Calculated properties

D022 VPd3 (space group I4/mmm), +4.5% shear strain between [100] and [001]
functional: SevenNet-l3i5 (machine-learned potential)
energy relative to the unstrained cell: 7.755 meV/atom
shear stress: 3.756 GPa

Ga2SSe (space group P2/m)
functional: GGA-PBEsol
remark: doubtful: it relaxed to a cell whose proportions differ from the given one's by over 8%; without LO-TO splitting
highest zone-center phonon: 360 cm⁻¹
observed: GaSe0.5S0.5 (alloy, layered hexagonal, P63/mmc): highest zone-centre phonon 340 cm⁻¹ (Raman spectroscopy)

Ga3Hf5N3Zr (space group Cm)
functional: r²SCAN
density: 10.99 g/cm³
mean distance to the nearest neighbour: 2.395 Å
lattice constant a: 5.545 Å
lattice constant b: 9.603 Å
lattice constant c: 7.248 Å
β of the conventional cell: 104.8 °

HgSc2Se4 (space group P-42m)
functional: DFT-LDA
formation energy: -1.0 eV per atom

Ag2GeS3 (space group Cc), +1% biaxial strain parallel to (010)
functional: DFT-LDA
computed smallest direct gap: 0.366 eV
observed: unstrained Ag2GeS3 (Cmc21): smallest direct gap 2.13 eV (powder, UV-vis diffuse reflectance)

As4Ba3Zn2 (space group C2/m)
functional: r2SCAN+SOC
formation energy: -1.1 eV per atom

MgCd4SeTe4 (space group Imm2), on the lattice of MgZn4SeTe4
functional: HSE
computed smallest direct gap: 2.177 eV

L10 IrV, ε_biax = +1% in the (100) plane, all other strains zero
functional: r²SCAN
mean distance to the nearest neighbour: 2.676 Å
shortest distance from Ir to its first shell of neighbours: 2.676 Å
longest distance from Ir to its first shell of neighbours: 2.765 Å

AgNi5 (space group P4/mmm)
functional: GGA-PBEsol
density of states within about 0.2 eV of the Fermi level: 1.501 states/eV per atom
spin polarisation near the Fermi level: -76.77 %
shear modulus (Hill average): 81.04 GPa
Young's modulus (Hill average): 214.0 GPa
elastic constant C11: 330.6 GPa
elastic constant C12: 106.8 GPa

As2Ca2PSr (space group Amm2)
functional: HSE
computed band gap: 0.6 eV

AgTaCl6 (space group R-3), at 1.5 GPa
functional: LAK
volume: 24 Å³ per atom

AgGaO8Se2 (space group C2/m)
functional: r²SCAN
remark: doubtful: two programs disagree under PBEsol
computed band gap: 1.8 eV